First-principles data

| formula | symmetry | case | functional | volume per atom [Å³ per atom] | experimental value |
|---|---|---|---|---|---|
| trigonal Sn3Au3CuAg | P3m1, no. 156 | -1.5% biaxial strain parallel to (10-10) | r2SCAN meta-GGA | 21.1 | - |
| trigonal HfFr2F6 | P-3m1, no. 164 | - | r2SCAN meta-GGA | 20.4 | - |
| ZrPd6Ga | Cmmm | Cmmm order | PET-OMat-S (machine-learned potential) | 15.8 | - |
| In3B2SbAs4 | Imm2 | - | r2SCAN meta-GGA | 23.1 | - |
| hexagonal GaMgLa | P6_3/mmc, no. 194 | - | GGA-PBEsol | 24.8 | GaMgLa (P-62m): volume 25.56 Å³/atom (diffraction) |
| orthorhombic MoTi3Si2 | Fmm2, no. 42 | - | PET-MAD-S 1.6 (machine-learned potential) | 15.1 | - |
| CrP2 | P-6m2 | - | GGA-PBEsol | 13.9 | - |
| PbMg2ZnSe4 | Pm | - | r2SCAN meta-GGA | 27.9 | - |
| orthorhombic TiMnAgS4 | Imma, no. 74 | +1.5% biaxial strain parallel to (001) | r2SCAN meta-GGA | 19.7 | - |
| monoclinic TaAsP | P2/c, no. 13 | +0.8% [010] uniaxial strain | GGA-PBEsol | 16.7 | - |
| triclinic VNb3O10 | P1, no. 1 | +1.6% biaxial strain parallel to (001) | GGA-PBEsol | 11.8 | - |
| monoclinic RuK4O4 | C2/m, no. 12 | - | MACE-MPA-0 (machine-learned potential) | 19.9 | - |